1. Rb₃MnO₄ (space group No. 121): PET-OMat-S (machine-learned potential) volume 21.8 Å3/atom
2. ZrRuSi (space group No. 46): PBEsol volume 15.6 Å3/atom; vs expt.: ZrRuSi (P-62m): volume 15.78 Å³/atom (diffraction)
3. Co₃Pt₂Fe₃ (space group No. 166): r2SCAN volume 12.8 Å3/atom
4. HfTi₃C₃Si (space group No. 160): r2SCAN volume 12.3 Å3/atom
5. HBr phase III, +1.2% equibiaxial strain in (001): r2SCAN+D3(BJ) (remark: doubtful) volume 22.3 Å3/atom; vs expt.: unstrained HBr (Cmc21): volume 23.36 Å³/atom (diffraction)
6. Ti₃TaAl₂N₂ (space group No. 164), -1.5% axial strain in the [112̄0] direction: r2SCAN volume 13.1 Å3/atom
7. RuWO₅ (space group No. 38): PET-OMat-S (machine-learned potential) volume 13.4 Å3/atom
8. Ti₃N₄ (space group No. 62): HSE06 volume 9.8 Å3/atom
9. WMo (space group No. 35), +2% equibiaxial strain in (001): PBEsol volume 15.9 Å3/atom
10. LaLuAl2O6 (space group P4/mmm): r2SCAN volume 10.3 Å3/atom
11. Ir₄Zn₃Si (space group No. 139): r2SCAN+SOC volume 13.3 Å3/atom
12. KMn₂F₇ (space group No. 65): PBEsol volume 13.2 Å3/atom